{"compound": "Pb2HfTiO6", "space_group": "P21/c", "method": "r2SCAN", "bulk modulus B [GPa]": 119}
{"compound": "Bi4Cr3RhO12", "space_group": "R3", "method": "r2SCAN+U", "bulk modulus B [GPa]": 142}
{"compound": "V6Si2O13", "space_group": "P-1", "method": "r2SCAN+U", "bulk modulus B [GPa]": 178}
{"compound": "cinnabar-type HgSe", "space_group": "P3221", "method": "r2SCAN+D4", "bulk modulus B [GPa]": 20, "experimental value": "HgSe (F-43m): bulk modulus = 50 GPa"}
{"compound": "CoIr2S4", "space_group": "Fd-3m", "method": "r2SCAN+rVV10", "bulk modulus B [GPa]": 115}
{"compound": "KPtBi", "space_group": "P21/m", "method": "r2SCAN", "bulk modulus B [GPa]": 26}
{"compound": "CoNi4Zn2Si8", "space_group": "I-4m2", "method": "r2SCAN", "bulk modulus B [GPa]": 165}
{"compound": "BaIn2P2", "space_group": "R-3m", "method": "r2SCAN+rVV10", "bulk modulus B [GPa]": 55}
{"compound": "KSnSb", "space_group": "R-3m", "method": "r2SCAN+rVV10", "bulk modulus B [GPa]": 26}
{"compound": "K2Pt2Ge", "space_group": "C2221", "method": "r2SCAN", "bulk modulus B [GPa]": 46}
{"compound": "Sr2PbTiO6", "space_group": "P21/c", "method": "r2SCAN", "bulk modulus B [GPa]": 154}
{"compound": "calciborite (CaB2O4)", "space_group": "Pccn", "method": "r2SCAN", "bulk modulus B [GPa]": 119}
{"compound": "NiGeTe", "space_group": "Pca21", "method": "r2SCAN", "bulk modulus B [GPa]": 98}
{"compound": "CuBe2CoO4", "space_group": "I-4", "method": "r2SCAN+U", "bulk modulus B [GPa]": 182}
{"compound": "CaCuO2", "space_group": "C2/m", "method": "r2SCAN+U", "bulk modulus B [GPa]": 117, "experimental value": "CaCuO2 (P4/mmm): bulk modulus = 96 GPa"}
{"compound": "NaAlAs4", "space_group": "Pnma", "method": "r2SCAN+rVV10", "bulk modulus B [GPa]": 37}